When Al4Ni5Zr in P4/mmm, No. 123 is calculated with EAM (force field), the lowest ω_opt(Γ) (< 0 if imaginary) is 65.24 cm⁻¹.

We ran r²SCAN+SOC on Al2Cs2P2S (010) in C2/m, No. 12 (5.9 Å thin film) and found that its ionization potential is 3.82 eV.

We ran r2SCAN on Au6Mg4CaBa in I4/mmm, No. 139 and found that its N(E) within ~0.4 eV of EF is 0.396 states/eV per atom and its enthalpy of mixing ΔH_mix from the P4/mmm end members CaMg2Au3 and BaMg2Au3 is 30.67 meV/atom.

When a gold dopant on a palladium site (Au_Pd) in a sheet of PdGeS3 (on 1 of 4 sublattice sites) is calculated with PBEsol (remark: doubtful: a reported test of magnetic order or of stability may not show what is said of it), the energy of substitution is 0.69 eV.

We ran r2SCAN on Zn substituting for Pt in RuPt in C2/m (1 in 18) and found that its N(E) within ~0.4 eV of EF is 0.935 states/eV per atom.

We ran r2SCAN on the (100) surface of Cs2SrSn2S4 in C2/m (7.9 Å film) and found that its ionization potential is 4.82 eV.

When AlMoWTi (110) in F-43m, No. 216 (6.6 Å thin film) is calculated with r2SCAN, the N(E) within ~0.2 eV of EF is 0.749 states/eV per atom.

We ran rMS-RPBEl on TaFePb2O6 in I4/m, No. 87 (remark: not the ground state) and found that its maximum site-projected spin moment is 4.121 μB. In experiments on TaFePb2O6 (alloy, R3m), the ordered moment is 3.08 μB (for Fe, 10 K, neutron powder diffraction).

We ran LAK on an ultrathin sheet of Sb2STe2 (remark: doubtful) and found that its electron affinity (EA) is 4.38 eV.

When Ga3Na2KTe6 in C2/m, No. 12 is calculated with r2SCAN, the average distance from Na to its 6 nearest neighbors is 3.311 Å and the average distance from K to its 6 nearest neighbors is 3.386 Å.

We ran GW (G0W0 from r²SCAN) on Ga2HgSe2 (010) in C2/m, No. 12 (5.6 Å thin film) and found that its computed Eg^dir is 2.499 eV.

When VTlCs2Se4 in I-42m, No. 121 is calculated with PBEsol, the computed Eg^dir is 1.617 eV.

We ran r2SCAN on Fe3ZnC in Pm-3m and found that its lattice parameter a is 3.816 Å.

When a neutral tantalum-on-hafnium antisite (Ta_Hf) in a sheet of TaHf2Se6 (36-atom host supercell) is calculated with r²SCAN+SOC, the work function φ is 5.11 eV.

When chalcopyrite AlCuTe2 is calculated with PET-OMat-S (machine-learned potential), the mean atomic volume is 28.0 Å³/atom.

When BaSr2Fe2SnO9 in P-3m1 is calculated with PBEsol, the enthalpy of formation is -2.10 eV atom⁻¹.

When ZrLi2Na2O4 in C2/m, No. 12 is calculated with GW (G0W0 from r²SCAN), the computed largest energy gap near the Fermi level is 5.405 eV and the computed highest occupied to lowest unoccupied eigenvalue gap is 5.405 eV.

When La2IrRh3Ga4 in C222 is calculated with optB88-vdW, the N(E) within ~0.4 eV of EF is 0.509 states/eV per atom.

We ran LDA on Pb4SSeTe2 (010) in C2/m, No. 12 (6.6 Å thin film) and found that its computed band gap Eg is 0.00 eV.

We ran r2SCAN on a neutral barium vacancy (V_Ba) in AgMgBa in I4/mmm, No. 139 (30-atom cell, chemical potentials of the pure elements) and found that its formation energy is 1.64 eV.

We ran r2SCAN on Ni2PtSc3 in P4/mmm, No. 123 and found that its N(E) within ~0.4 eV of EF is 0.617 states/eV per atom.

When Ru3Sr2O8 (110) in C2/m, No. 12 (5.4 Å thin film) is calculated with AM05 (remark: doubtful), the work function φ is 3.22 eV.

We ran r²SCAN+rVV10 on a sheet of CrPS3Te in C2/m (2 layers) and found that its electron affinity (EA) is 5.09 eV.

When TiNi4 in I4/m is calculated with r2SCAN, the lattice parameter a is 5.639 Å, the c is 3.550 Å, the crystal density is 8.315 g/cm3, the mean nearest-neighbour distance is 2.453 Å and the minimum interatomic distance is 2.434 Å.